Crystal	Space group	System	Theory	Result	experiment
Pb2ZrTiO6	P4/mmm	-	QSGW	threshold energy for strong absorption (10 per micrometer) 4.511 eV; reflectivity at 589 nm 18.16 %; refractive index at a wavelength of 589 nm 2.485; optical extinction coefficient at a wavelength of 589 nm 0.000; refractive index at a wavelength of 193 nm 2.968; optical extinction coefficient at a wavelength of 193 nm 1.611	PbZr0.5Ti0.5O3 (alloy, P4mm): refractive index = 2.54 (film, ellipsometry at 633 nm)
ordered Ti5Ta0.5Nb0.5	C2/m	+3.6% (001) biaxial strain	DFT (r2SCAN)	longest center-to-vertex distance in the Ta coordination polyhedron 2.996 Å; strain perpendicular to the (001) plane -5.719 %	-
scandium gallium aluminum nitride (ScGa3Al2N6)	C222	-	RS-DDH	calculated bandgap 4.35 eV	-
lithium niobium oxide (LiNbO2)	P6_3/mmc	+3% [1-100] uniaxial strain	mTASK	harmonic mean of the directional hole effective masses 0.626 m_0	-